DFT (PBEsol) run on CaSiO3 (P212121) finished: average volume per atom = 13.4 A^3/atom; vs lab value: CaSiO3 (P-1): volume 12.18 Å³/atom (diffraction)
N12 run on ordered InP0.5Sb0.5 (R3m) finished: average volume per atom = 29.6 A^3/atom
r2SCAN meta-GGA run on AgAlCd2S4 (I-42m) finished: softest optical mode frequency at q = 0 (negative if unstable) = 42.60 cm⁻¹, mean clamped-ion dielectric constant = 5.338, mean long-wavelength refractive index = 2.310
r²SCAN+D3(BJ)-ATM run on kesterite Cu2GeTe4Zn, [100] axis strained uniaxially by -1% finished: energy difference ΔE with respect to the unstrained lattice = 0.399 meV per atom, uniaxial stress (+ tensile, − compressive) = -0.471 GPa
DFT-LDA run on Al3GaLa (I4mm) finished: D(E) averaged from about 0.2 eV below to about 0.2 eV above EF = 0.436 states/eV per atom
r²SCAN+D3(BJ) run on LaYGaIn (F-43m) finished: D(E) averaged from about 0.2 eV below to about 0.2 eV above EF = 0.458 states/eV per atom, Fermi-surface average of vF = 4.950 10⁵ m/s
EAM (force field) run on Al2CuMo5 (P-4m2) finished: average volume per atom = 16.3 A^3/atom
r²SCAN+D3(BJ) run on AgCNO (P21/m), [100] axis strained uniaxially by -3% (remark: without LO-TO splitting) finished: ω_max(Γ) = 2250 cm⁻¹; vs lab value: unstrained AgCNO (P21/m): highest zone-centre phonon 2152 cm⁻¹ (powder, FT-IR absorption)
HSE12s run on HgPb2SeTe2 (P1) finished: computed minimum direct band gap = 1.324 eV, reciprocal of the direction-averaged inverse hole effective mass = 0.332 m₀
HSE06 hybrid DFT run on C5Si3Ta2 (P3m1) (remark: without LO-TO splitting) finished: ω_max(Γ) = 834 cm⁻¹
r2SCAN meta-GGA run on zinc silicon nitride (R3m), at 9 GPa finished: dilatation ΔV/V = -4.230 %
PET-OMat-S+D3(BJ) (machine-learned potential) run on ordered Hf0.5Zr0.5O2 (Pc), (001) in-plane biaxial strain of +1% finished: average volume per atom = 11.4 A^3/atom